First-principles data

DFT-HSE06 run on YSc2AlN4 (space group Cm) finished: computed VBM–CBM gap = 1.5 eV
DFT-PBEsol run on Pb3Be3S2Se4 (space group Cm), -1.5% uniaxial strain along [010] finished: volume = 24 Å3/atom
PET-MAD-S 1.6 (machine-learned potential) run on BaMoS4 (space group I4_1/a) finished: lowest zone-center optical phonon frequency (negative if imaginary) = 19.62 1/cm
DFT (LDA) run on LaYSiN2O2 (space group P3m1) finished: directionally averaged hole effective mass (harmonic mean) = 1.711 m₀
optPBE-vdW run on NbMo2Pt2Al4 (space group C222), at 4 GPa finished: computed VBM–CBM gap = 0.0 eV
DFT-HSE06 run on La2Ni4GeSb3 (space group P-4m2) (remark: doubtful) finished: average DOS within approximately ±0.2 eV of the Fermi level = 0.371 states/eV per atom
DFT (LDA) run on Ca2CdTe3 (space group Immm) finished: formation energy from the elements = -1.2 eV per atom
r2SCAN+rVV10 run on SnSe2 (space group P63/mmc) (remark: doubtful: it includes the strain energy of another functional's geometry) finished: formation energy from the elements = -0.2 eV per atom; vs expt.: SnSe2 (P-3m1): formation enthalpy -120 kJ/mol (298 K, thermochemical tables)
PBEsol+DMFT run on VCu3 (space group P6_3/mmc), on the lattice of VPd3 finished: largest persistent d-electron local moment in the paramagnet = 3.108 Bohr magnetons, instantaneous d-shell moment (maximum over sites) = 3.346 Bohr magnetons
DFT-PBEsol run on hcp copper (space group P6_3/mmc), +1.5% biaxial strain in the (0001) plane finished: average DOS within approximately ±0.2 eV of the Fermi level = 0.324 states/eV per atom, average Fermi velocity = 9.567 10⁵ m/s, E(ε) − E(0) = 4.567 meV/atom, average in-plane stress (σ_xx + σ_yy)/2 (tensile > 0) = 4.507 GPa
r2SCAN-L run on Pb2Sn2MgSe5 (space group R3m) (remark: doubtful: it includes the strain energy of another functional's geometry) finished: formation energy from the elements = -0.7 eV per atom
WC run on Hf5Mo4 (space group P-3m1) finished: average DOS within approximately ±0.2 eV of the Fermi level = 1.160 states/eV per atom
rVV10 run on Na2H11PO8 (space group Pmn2_1) finished: lowest zone-center optical phonon frequency (negative if imaginary) = 55.21 1/cm
DFT-PBEsol run on Cd2Sn3S3Se2 (space group R-3m) finished: volume = 23 Å3/atom
HSE06+D3(BJ) run on C6H8N2O2 (space group P2_1/c), at 4.5 GPa finished: computed VBM–CBM gap = 3.0 eV
PET-OMat-S (machine-learned potential) run on CaPtPd2 (space group P4/mmm) finished: bulk modulus K = 106 GPa
DFT (LDA) run on Pb2CdHgSe4 (space group I-42m) (remark: without LO-TO splitting) finished: ω_max(Γ) = 182 1/cm
DFT-r2SCAN run on Sr2YScCu4Zn4 (space group C2/m), on the lattice of Sr2YScAu4Zn4 (remark: doubtful: the result may have an error that comes from the set-up or the analysis) finished: first-shell ⟨d⟩ at the Cu site = 2.714 Å
DFT-HSE06 run on Bi6GeTe3Se2 (space group C2/m) finished: average DOS within approximately ±0.4 eV of the Fermi level = 0.458 states/eV per atom
SCAN+rVV10 run on CsSiS3 (space group P-1) (remark: doubtful: it includes the strain energy of another functional's geometry) finished: formation energy from the elements = -1.1 eV per atom
PBEsol+SOC run on Mn2In3 (space group P4/m), on the lattice of Ti2In3 finished: average DOS within approximately ±0.2 eV of the Fermi level = 0.734 states/eV per atom, maximum site-projected spin moment = 3.493 Bohr magnetons, largest orbital moment magnitude on any atom = 0.023 Bohr magnetons
r2SCAN+D4 run on CS2 (space group P42/mnm), at 1.5 GPa (remark: doubtful: it includes the strain energy of another functional's geometry) finished: enthalpy with the Pnma phase taken as zero = 18.32 meV/atom
MACE-MPA-0 (machine-learned potential) run on LaBi (space group Pm-3m) finished: volume = 34 Å3/atom
DFT-PBEsol run on CdZrO3 (space group Pnma), at 10 GPa finished: volume = 12 Å3/atom
MEAM (force field) run on Ni3Fe2Co (space group Amm2) (remark: without LO-TO splitting) finished: ω_max(Γ) = 291 1/cm
BEEF-vdW run on MgHg4S2Se3 (space group R3m), -1.5% biaxial strain in the (0001) plane finished: volume = 29 Å3/atom
rVV10 run on carbon ditelluride (CTe2) (space group Pnma) (remark: without LO-TO splitting) finished: ω_max(Γ) = 1051 1/cm
r2SCAN0 run on ZrVSnS6 (space group P3m1) finished: computed VBM–CBM gap = 1.4 eV
DFT-PBEsol run on H8Zn3P2O12 (space group P21/c) finished: bulk modulus K = 73 GPa
HISS run on Zn6SnSSe6 (space group R3m) finished: conduction-band effective mass = 0.19 m₀
r2SCAN50 run on Rb2SnSeTe (space group P2_1/m) (remark: doubtful) finished: photon energy at which the absorption coefficient reaches 10 μm⁻¹ = 3.443 eV, optical reflectivity at a wavelength of 589 nm = 14.98 %
HSEsol run on NaLiZnO2 (space group P3m1), -3.6% uniaxial strain along [0001] finished: conduction-band effective mass = 0.32 m₀